1. OTi6 in P-31m, #162, -2% strain applied along the [11-20] axis: HSE06 volume 15 Å³ per atom [measured: unstrained OTi6 (P-31m): volume 15.43 Å³/atom (diffraction)]
2. niobium monosulfide (NbS) in P-6m2, #187, (10-10) biaxial strain, ε = -1%: r²SCAN frequency of the lowest Γ-point optical mode (negative values denote imaginary frequencies) 361.6 1/cm
3. C2Sc3 in R-3m, #166, keeping the Sc3N2 lattice: GGA-PBEsol (remark: without LO-TO splitting) top zone-centre optical mode 649 1/cm
4. Al2Mg2Se3Te2 in P-3m1, #164: B1WC calculated bandgap 2.6 eV
5. Mg2Sn2Sr in I4/mmm, #139, +1.2% strain applied along the [110] axis: GGA-PBEsol calculated bandgap 0.0 eV
6. AgKO4Zn3 in Cm, #8, (010) biaxial strain, ε = +2.4%: DD-r²SCANH calculated smallest direct gap 2.304 eV
7. Br4Cl2Rb2Zr in C2/m, #12, -2% strain applied along the [010] axis: r²SCAN d_max from Br to its first coordination shell 2.638 angstrom, mean lateral strain ε_lat 0.481 %
8. GaHf3In2Ru6 in Immm, #71: GGA-PBEsol density of electronic states g(E) within roughly 0.4 eV on either side of the Fermi level 0.920 states/eV per atom, modulus of rigidity (Hill average) 84.98 GPa, Young's modulus E in the Hill approximation 224.2 GPa, ω_max(Γ) of the simulation cell 215.6 1/cm, ΔE_mix vs. Fm-3m HfRu2In and Fm-3m HfRu2Ga 5.935 meV per atom, Poisson's ratio (Voigt–Reuss–Hill average) 0.319
9. Ga3La2Sc in P4/mmm, #123: HSE06 single-crystal elastic constant C33 109.8 GPa, single-crystal elastic constant C44 50.01 GPa, Poisson's ratio (Voigt–Reuss–Hill average) 0.247, longitudinal wave speed cL in a polycrystal 4.306 km s⁻¹, aggregate shear-wave velocity VS 2.496 km s⁻¹, Debye temperature from elastic constants 286.0 K
10. Rb2PdF3I in Amm2: PET-MAD-S 1.6+D3(BJ) (machine-learned potential) enthalpy of formation -2.1 eV per atom
11. ScZr2MgN in P4/mmm, +2.4% biaxial strain in the (001) plane: rSCAN density of electronic states g(E) within roughly 0.2 eV on either side of the Fermi level 0.479 states/eV per atom, elastic strain energy 16.99 meV per atom, average in-plane stress (σxx + σyy)/2 (tensile > 0) 6.022 GPa
12. As2CaOS3 in Cm, #8: GGA-PBEsol hole effective mass (harmonic mean over directions) 1.237 m_e